DFT results

Task: estimate the r2SCAN result for NaCaGa4As4 in No. 164.
Answer: calculated density 4.65 g/cm³, cohesive energy 3.19 eV/atom and N(E_F) 0.245 per eV per atom

Task: estimate the r2SCAN+rVV10 result for BiAl2SbO6 in R3.
Answer: B_0 50 GPa

Q: What does HSEsol give for CaZn2As2 in No. 164?
A: The V/N is 20.4 A^3/atom.
Measurements on it find a volume of 21.03 Å³/atom (diffraction).

Q: What does r2SCAN give for Li3Nd2LuS6 in No. 164 (remark: 4f moments left out)?
A: The net magnetization is 0.00 μB per atom.

Task: estimate the r2SCAN result for FeTh2S5 in C2/c.
Answer: maximum altermagnetic spin splitting 0.34 eV, average altermagnetic (AM) splitting of opposite-spin bands 0.063 eV and altermagnetic (AM) stabilisation energy ΔE = min(E_non-AM) − min(E_AM) 4.1 meV per magnetic atom

Task: estimate the r2SCAN result for LuCoGe2 in No. 63.
Answer: calculated density 9.32 g/cm³, signed distance to the hull of all other phases (positive above) 51 meV per atom, cohesive energy 4.72 eV/atom and N(E_F) 0.40 per eV per atom

Q: What does r2SCAN+rVV10 give for TiP2O6 in No. 163?
A: The calculated density is 2.98 g/cm³, the signed distance to the hull of all other phases (positive above) is 40 meV per atom and the cohesive energy is 5.85 eV/atom.

Task: estimate the DD-r2SCANH with spin-orbit coupling result for Ca4Bi2O in No. 139.
Answer: calculated energy band gap 1.12 eV

Q: What does PET-MAD, harmonic (on a structure that the potential relaxed and DFT didn't) give for KCu4Se4 in Cmmm (element: Cu)?
A: The MLIP-predicted lowest ω_opt(Γ) (< 0 if imaginary) is 74 cm-1, the highest Γ-point phonon frequency without LO-TO splitting (machine-learning potential) is 227 cm-1, the lowest vibrational wavenumber among modes that double the unit cell (machine-learned force field, negative when imaginary) is 11 cm-1, the imaginary soft-mode frequency from an ML potential (most negative value, 0 if none) is 0 cm-1, the MLIP maximum phonon frequency is 230 cm-1 and the MLIP-predicted mean phonon wavenumber is 126 cm-1.

Task: estimate the r2SCAN+U result for Na23Tb3Mn10O36 in No. 5.
Answer: V/N 10.9 A^3/atom

Q: What does r2SCAN+rVV10 give for TlBaI3 in No. 63?
A: The net magnetization is 0.00 μB per atom.

Task: estimate the HSE06 result for Al(SO4)F in No. 33.
Answer: static k value 5.6

Q: What does r2SCAN+U give for FeRuO4 in No. 65?
A: The shear modulus of elasticity is 91 GPa and the Young's modulus of elasticity is 238 GPa.

Q: What does r2SCAN+rVV10 give for FrCsTe in F-43m?
A: The V/N is 59.4 A^3/atom.

Q: What does r2SCAN+rVV10 give for Mg2ZnP2 in No. 10?
A: The ΔH_f is -0.63 eV/atom.

Q: What does r2SCAN give for EuBe2Ge2 in P4/nmm?
A: The B_0 is 80 GPa.

Task: estimate the r2SCAN result for Sc2PtIn8 in No. 123.
Answer: B_0 74 GPa

Q: What does r2SCAN give for Lu2Pt2Sn in No. 136?
A: The V/N is 20.8 A^3/atom.

Task: estimate the r2SCAN result for Cu2ZrF10 in No. 187.
Answer: calculated density 3.88 g/cm³ and cohesive energy 4.19 eV/atom

Q: What does r2SCAN give for Ba2Rh3Pb in No. 194?
A: The V/N is 22.7 A^3/atom.

Q: What does PBE give for β-sodium ferrite?
A: The ΔH_f is -1.53 eV/atom.
In experiments on it, the formation enthalpy is -698.3 kJ/mol, or -1.809 eV/atom (orthorhombic, 298 K).

Task: estimate the r2SCAN+U result for Ti7O10 in No. 8.
Answer: calculated density 4.55 g/cm³ and N(E_F) 0.117 per eV per atom

Task: estimate the r2SCAN result for La2Ni2O5 in Pbam.
Answer: calculated density 7.06 g/cm³, signed distance to the hull of all other phases (positive above) 46 meV per atom and cohesive energy 6.01 eV/atom

Q: What does rev-vdW-DF2 give for cupric bromide (CuBr2) in No. 82?
A: The net magnetization is 0.00 μB per atom.

Q: What does PBE give for NdHfN2 in Fd-3m?
A: The ΔH_f is -1.53 eV/atom.

Q: What does HSE06 give for NaCuS in Cmme?
A: The calculated smallest direct gap is 2.64 eV, the calculated density is 3.46 g/cm³ and the signed distance to the hull of all other phases (positive above) is 81 meV per atom.

Q: What does r2SCAN give for titanium nitride fluoride (TiNF) in No. 129?
A: The ΔH_f is -2.50 eV/atom.

Q: What does PBE give for SmZn2 in No. 74?
A: The V/N is 21.0 A^3/atom.
In experiments on it, the volume is 21.01 Å³/atom (diffraction).

Q: What does r2SCAN+U give for Fe2V2O5F3 in No. 6 (remark: the magnetic order is undecided)?
A: The net magnetization is 0.58 μB per atom.

Task: estimate the r2SCAN result for HfPdGa in Pnma.
Answer: calculated density 11.48 g/cm³, signed distance to the hull of all other phases (positive above) 53 meV per atom, cohesive energy 5.13 eV/atom and N(E_F) 0.67 per eV per atom

Task: estimate the DD-r2SCANH with spin-orbit coupling result for barium hexathiodiphosphate(IV) (Ba2P2S6) in No. 166.
Answer: lowest direct band-to-band transition energy minus band gap in DD-r2SCANH 0.00 eV

Task: estimate the r2SCAN result for CaRu2P2 in No. 139.
Answer: B_0 104 GPa